Computed values

Q: What does DFT (PBE) give for rhombohedral nickel manganese chromium oxide NiMnCr2O6 (space group R3, #146)?
A: The maximum local magnetic moment is 2.62 μB and the μ_0M_s is 0.84 T.

Q: What does r2SCAN+U give for monoclinic Cs1 Ga4 K1 Mn1 O9 (space group Cm, #8)?
A: The maximum local magnetic moment is 2.65 μB, the μ_0M_s is 0.00 T and the energy change from FM to the most stable non-FM ordering is -2.3 meV per magnetic atom.

Q: What does r2SCAN meta-GGA give for hexagonal zirconium iron arsenide ZrFeAs (space group P-62m, #189)?
A: The maximum local magnetic moment is 2.32 μB, the μ_0M_s is 0.00 T, the absolute DOS spin polarization at E_F is 0.0 % and the energy change from FM to the most stable non-FM ordering is -108 meV per magnetic atom.

Task: estimate the r2SCAN+U result for triclinic iron niobium chloride FeNbCl6 (space group P1, #1) (remark: the magnetic order is undecided).
Answer: maximum local magnetic moment 3.56 μB, μ_0M_s 0.17 T and energy change from FM to the most stable non-FM ordering -9 meV per magnetic atom

Task: estimate the r2SCAN meta-GGA result for trigonal uranium oxide U2O3 (space group P-3m1, #164).
Answer: maximum local magnetic moment 2.05 μB, μ_0M_s 0.00 T, absolute DOS spin polarization at E_F 0.0 % and energy change from FM to the most stable non-FM ordering -101 meV per magnetic atom

Q: What does r2SCAN+U give for triclinic cobalt gold fluoride CoAuF6 (space group P-1, #2)?
A: The maximum local magnetic moment is 2.97 μB, the μ_0M_s is 0.00 T and the energy change from FM to the most stable non-FM ordering is -1 meV per magnetic atom.

Task: estimate the DFT (PBE) result for tetragonal titanium iron silicide TiFe5Si2 (space group I4_1/amd, #141).
Answer: maximum local magnetic moment 2.60 μB, μ_0M_s 0.52 T, absolute DOS spin polarization at E_F 90 % and energy change from FM to the most stable non-FM ordering 211 meV per magnetic atom

Q: What does r2SCAN meta-GGA give for orthorhombic Gd1 Ge1 Re4 Si1 (space group Cmmm, #65)?
A: The maximum local magnetic moment is 7.06 μB, the μ_0M_s is 0.00 T, the absolute DOS spin polarization at E_F is 0.0 % and the energy change from FM to the most stable non-FM ordering is -2 meV per magnetic atom.

Task: estimate the r2SCAN meta-GGA result for tetragonal lithium vanadium hydride LiVH2 (space group P4/mmm, #123).
Answer: maximum local magnetic moment 1.76 μB, μ_0M_s 0.00 T, absolute DOS spin polarization at E_F 0.0 % and energy change from FM to the most stable non-FM ordering -569 meV per magnetic atom

Q: What does r2SCAN meta-GGA give for tetragonal lithium chromium arsenide LiCr2As2 (space group P-4m2, #115)?
A: The maximum local magnetic moment is 3.40 μB, the μ_0M_s is 0.83 T, the absolute DOS spin polarization at E_F is 100 % and the energy change from FM to the most stable non-FM ordering is 220 meV per magnetic atom.

Q: What does r2SCAN+U give for monoclinic sodium iron oxide Na2FeO3 (space group Cc, #9)?
A: The maximum local magnetic moment is 3.12 μB, the μ_0M_s is 0.00 T and the energy change from FM to the most stable non-FM ordering is -8 meV per magnetic atom.

Q: What does DFT (PBE) give for hexagonal Gd(OH)3?
A: The maximum local magnetic moment is 6.87 μB, the μ_0M_s is 0.00 T and the energy change from FM to the most stable non-FM ordering is -1 meV per magnetic atom.
Measurements on it find a saturation moment per atom of 0.9986 μB (powder, in a saturating field, 2 K, SQUID magnetisation).